Simulation summary

Formula, Symmetry, Case, Method, Remark, Calculated smallest direct gap [eV], experimental value
AgLaSSe, P3m1, -, r2SCAN+SOC, -, 2.190, -
Ba2BrSb, R-3m, -, HSE06, -, 1.650, -
Se4SnZr, I-4, -, DD-r2SCANH, -, 2.326, -
Hg4MgSTe4, I-4m2, biaxially strained by -0.75% in the (001) plane, PBEsol, -, 0.169, -
In2N4SnZn, Pm, -, HSEsol, -, 0.533, -
Br6In2KY, R3, -, r2SCAN, -, 3.807, -
Ag2CsF6Rh, R-3, -, HSE12s+SOC, -, 4.592, -
alpha-B6O, -, under 4 GPa, r2SCAN, -, 2.146, -
Sr3In2O5Se, P4/mmm, on the lattice of Ba3In2O5Se, PBEsol, doubtful: the gap is so narrow that the bands may be crossed or inverted, 0.116, -
Cd2S2TeZn, I-4m2, -, HSE06, -, 1.520, -
ordered Si0.5Sn0.5, P63mc, biaxially strained by -1% in the (0001) plane, MS-PBEl, -, 0.864, -
ordered Na0.8Cs0.2I, Immm, -, PBEsol, -, 3.339, -
RbRhS2, R3m, -, PBEsol, -, 1.188, -
GeLi2Te4Zn, I-42m, -, DD-PBE0, -, 1.298, -
P2SrZn2, P-3m1, -, HSE06@PBE, -, 1.780, "smallest direct gap = 1.89 eV (powder, diffuse reflectance)"
α-LiFeO2-type InLiO2, -, -, mBJ, -, 4.353, -